According to GW (G0W0 from r2SCAN), BeGeN2 (space group #122) has a calculated bandgap energy of 5.00 eV. In experiments on BeGeN2 (Pmc21), the band gap is 4.9 eV (powder, diffuse reflectance).